First-principles data

formula  symmetry  case  theory  result  lab value
CoNiSi4  P4/mmm, tetragonal  (100) facet, spin polarisation off  r2SCAN meta-GGA  surface energy 1.8 J/m2  -
Zn3BeSe4  P-43m, cubic  -  r2SCAN+rVV10  bulk modulus 71 GPa  -
barium diuranate (BaU2O7)  I41/amd, tetragonal  -  HSE06 hybrid DFT  theoretical least direct gap 4.04 eV  -
SiTeS  P-1  -  r2SCAN meta-GGA  theoretical band gap 1.7 eV  -
Y4Te7  P-42m  -  r2SCAN+rVV10  volume 30 Å³/atom  -
strontium aluminate (SrAl2O4)  P21/c, monoclinic  -  r2SCAN meta-GGA  shear modulus 47 GPa; Young's modulus 121 GPa  -
YSbO4  P-1, triclinic  -  Slack's formula on r2SCAN's elastic constants  lattice thermal conductivity at 300 K by Slack's formula 3.9 W/(m K)  -
YPt2Al2  I4/mmm, tetragonal  -  r2SCAN meta-GGA  density 9.58 g/cm³; energy above competing phases 5 meV/atom; states at Fermi level 0.50 per eV per atom  -
ZrTa2N  P4/nmm, tetragonal  -  r2SCAN meta-GGA  net moment 0.0 μB/atom  -
β-lithium aluminide  Fd-3m, cubic  -  r2SCAN meta-GGA  root-mean-square Fermi velocity 4.96 10⁵ m/s; plasma frequency along a 2.64 eV; plasma frequency along b 2.64 eV; plasma frequency along c 2.64 eV  -
enargite-type copper thiophosphate  -  -  DFT (PBEsol)  net moment 0.0 μB/atom  -
Ca3AsN  Pnma, orthorhombic  -  strained cells' levels (r2SCAN, without spin-orbit coupling)  holes' deformation potential 2.1 eV  -
Y2ZrO5  Pnma, orthorhombic  -  HSE06 hybrid DFT  theoretical band gap 4.6 eV  -
Rb2Au4Cd5  Fmmm, orthorhombic  -  r2SCAN meta-GGA  energy of formation -0.2 eV/atom  -
ZnRuO4  P2/c, monoclinic  -  HSE06 hybrid DFT  theoretical band gap 1.2 eV  -
CuAl3Sb2Te2  P-4m2  (001) surface  r2SCAN meta-GGA  ionization energy 5.5 eV  -
melilite-type Na2LiBe2F7  -  (101) facet  r2SCAN meta-GGA  surface energy 0.4 J/m2  -
UZr5C6  C2/m, monoclinic  -  r2SCAN meta-GGA  bulk modulus 230 GPa  -
TiNbB2  Amm2  -  r2SCAN meta-GGA  logarithmic mean energy of the phonons that couple in r2SCAN 39.6 meV; product of λ and the phonons' mean square energy in r2SCAN 768 meV²  -
ferroelectric lithium tantalate  -  -  r2SCAN meta-GGA  volume 11 Å³/atom  volume 10.56 Å³/atom (diffraction)
AgPS  Pnma  -  HSE06 hybrid DFT  theoretical least direct gap 1.05 eV  -
BaGa2As2O7  R32  -  Boltzmann equation in the hybrid HSE06  mean width of the phonons, as a share of their frequency, at 300 K by the Boltzmann equation in HSE06 28.01 %  -
In2AsP  P-4m2, tetragonal  -  r2SCAN+rVV10, harmonic  lowest phonon among the waves that double the cell (negative if imaginary) by r2SCAN 45 cm⁻¹; highest phonon at Γ without the LO shift by r2SCAN 302 cm⁻¹; lowest optical phonon at Γ (negative if imaginary) by r2SCAN 59 cm⁻¹; mean phonon frequency by r2SCAN 176 cm⁻¹; zero-point energy by r2SCAN 32.8 meV per atom; ratio of the lowest phonon gap's upper edge to its lower by r2SCAN with dispersion forces (1 if there is no gap) 1.16  -
TaGa2  Pnma, orthorhombic  (210) facet  r2SCAN meta-GGA  work function 4.5 eV  -